Simulation summary

Mo₅W₂Nb (I4/mmm, no. 139), neutral tungsten vacancy defect, 32-atom supercell, referenced to the pure elements by PBEsol → defect formation energy 3.9 eV
Cr₃Ag₃Rb₆Se₂Cl₁₆ (P1, no. 1), middle dopant pair by HSE06 → largest spin moment on one atom 2.972 μB
CrCaNaH₆ (F-43m, no. 216), neutral chromium vacancy defect, 36-atom supercell by DSH (remark: doubtful: the moment doesn't fit the electron count, so bands are partly filled on this k-mesh) → calculated widest gap near the Fermi level 3.507 eV, calculated gap between filled and empty levels 0.000 eV, net spin moment of the cell 8.5 μB, largest spin moment on one atom 2.420 μB
GaIr₂Mn₂Ti₂Si (P-4m2, no. 115), aluminum substitutional on silicon, on 1 of 4 sublattice sites by PBEsol → density of states within about 0.4 eV of the Fermi level 0.762 states/eV per atom, spin polarisation near the Fermi level -49.15 %, net spin moment of the cell 4.239 μB, largest spin moment on one atom 0.638 μB
CoSb₂O₃Br₂ (P-1, no. 2) by PBEsol+DMFT (remark: not the ground state) → largest lasting moment of a d shell in the paramagnet 2.866 μB, largest instantaneous moment of a d shell 2.891 μB
Hf₃Si₃N₈ (C2, no. 5), neutral nitrogen vacancy defect (site 4 of 4), 28-atom supercell by PBEsol → net spin moment of the cell 0.932 μB, largest spin moment on one atom 0.302 μB
(001)-oriented scheelite-type MoCaO₄ surface, 8.5 Å thick by HSE06@PBE → calculated band gap 5.2 eV; vs lab value: bulk MoCaO4 (tetragonal scheelite, I41/a): band gap 3.79 eV (powder, UV-vis diffuse reflectance)
Ni3P (Cmcm) by PET-OMat-S (machine-learned potential) → volume 11 Å³/atom; vs lab value: Ni3P (I-4): volume 10.98 Å³/atom (diffraction)
FeLuO₃ orthoferrite by HSE06 → lattice constant a 5.554 Å, lattice constant b 7.605 Å, lattice constant c 5.225 Å, density 8.391 g/cm³, mean distance to the nearest neighbour 2.042 Å, shortest distance between two atoms 2.001 Å; vs lab value: a = 5.547, b = 7.565, c = 5.213 Å (diffraction, on the paper's own axes), density 8.46 g/cm³ (single crystal, X-ray density, X-ray diffraction)
(001)-oriented Mn₄CaGe₆ surface (I-42m, no. 121), 8.7 Å thick by HSE06 (remark: doubtful: it includes the strain energy of another functional's geometry) → surface energy 0.7 J/m2
ordered Cs₀.₈K₀.₂H (R-3m, no. 166) by PBEsol → volume 29 Å³/atom
CuBS₂ (I-42d, no. 122), gold substitutional on copper, on 1 of 8 sublattice sites by r2SCAN → calculated widest gap near the Fermi level 1.991 eV, calculated gap between filled and empty levels 1.991 eV; vs lab value: undoped CuBS2 (I-42d): band gap 3.61 eV (powder, UV-Vis diffuse reflectance)
(111)-oriented GaTi₃ surface (Pm-3m, no. 221), 9.2 Å thick by r2SCAN → work function 4.3 eV
Cr₃Ta₄ (P6/mmm, no. 191) by r2SCAN → lattice constant a 4.867 Å, lattice constant c 5.235 Å, density 13.61 g/cm³, mean distance to the nearest neighbour 2.588 Å, mean distance from Ta to its 14 nearest neighbours 2.934 Å
Sc2GeSe4 (R3m), Br substituting for Se (site 1 of 4), 1 in 16 by rVV10 → density of states within about 0.4 eV of the Fermi level 0.234 states/eV per atom
ZnAuRbS₂ (Cmme, no. 67), neutral antisite zinc on the gold sublattice, 30-atom supercell, referenced to the pure elements by HSE06 (remark: doubtful: it includes the strain energy of another functional's geometry) → defect formation energy 1.2 eV